First-principles data

formula & space group & case & method & remark & result & measured \\
\hline
(112̄0)-oriented KIrS₂ surface & R3m & 9.2 Å film & DFT (PBEsol) & - & ionization energy 3.4 eV & - \\
Zn₃Ta₂O₈ & C2/c & chromium substitutional on tantalum, 1 in 4 & PBEsol+DMFT & - & largest lasting moment of a d shell in the paramagnet 1.089 μB; largest instantaneous moment of a d shell 1.837 μB & - \\
(010)-oriented Mn₃Fe₂Co surface & Cmm2 & 5.9 Å film & r2SCAN meta-GGA & - & surface energy 1.8 J/m2 & - \\
(010)-oriented Y₂NiGe₆ surface & Amm2 & 7.9 Å film & r2SCAN meta-GGA & - & surface energy 1.1 J/m2 & - \\
(112̄0)-oriented ordered In₀.₇₅Ga₀.₂₅As surface & P3m1 & 4.2 Å film & HISS+SOC & - & calculated band gap 2.6 eV & bulk In0.75Ga0.25As (alloy, F-43m): band gap 0.57 eV (12 K, band-to-band photoluminescence peak) \\
LaCo₄Al & P6̄m2 & germanium substitutional on aluminum, 1 in 6 & HSE06 hybrid DFT & doubtful: the cell isn't fully relaxed & density of states within about 0.4 eV of the Fermi level 0.405 states/eV per atom; spin polarisation near the Fermi level -9.90 %; net spin moment of the cell 39.42 μB; largest spin moment on one atom 2.229 μB & - \\
(112̄0)-oriented ordered In₀.₅Al₀.₅Te surface & R3m & 10.1 Å film & r2SCAN+SOC & - & ionization energy 4.8 eV & - \\
Ir2Pt & I4/mmm & Ga substituting for Pt, 1 in 9 & r2SCAN+rVV10 & - & substitution energy -1.1 eV & - \\
Ag8Ga & I4/mmm & (100) surface, 8.5 Å film & r2SCAN meta-GGA & - & density of states within about 0.2 eV of the Fermi level 0.336 states/eV per atom & - \\
BeHgS2 & Pmn21 & (010) surface, 15.3 Å film & HSE06 hybrid DFT & - & calculated smallest direct gap 2.141 eV & - \\
La₉In₃C₂ & P3̄m1 & neutral interstitial nitrogen, 28-atom cell & r2SCAN meta-GGA & - & largest shift of a host atom 0.199 Å & - \\
MnBiSe2I & C2/m & - & r2SCAN0 & not the ground state & calculated widest gap near the Fermi level 2.741 eV; calculated gap between filled and empty levels 2.741 eV; largest spin moment on one atom 4.696 μB & - \\
(010)-oriented Rb₂H₂Te surface & C2/c & 8.9 Å film & HSE06 hybrid DFT & - & calculated smallest direct gap 2.832 eV & - \\
Pt₂Co₂SiGe & P4mm & aluminum substitutional on silicon, 1 in 4 & rev-vdW-DF2 & - & density of states within about 0.4 eV of the Fermi level 0.940 states/eV per atom; spin polarisation near the Fermi level -37.53 %; net spin moment of the cell 4.484 μB; largest spin moment on one atom 0.901 μB & - \\
(010)-oriented La₃Al₃Si surface & Imm2 & 8.8 Å film & r2SCAN meta-GGA & - & calculated band gap 0.0 eV & - \\
(110)-oriented Rb₂PbO₃ surface & Pnma & 7.9 Å film & HSE03 & - & calculated band gap 2.9 eV & - \\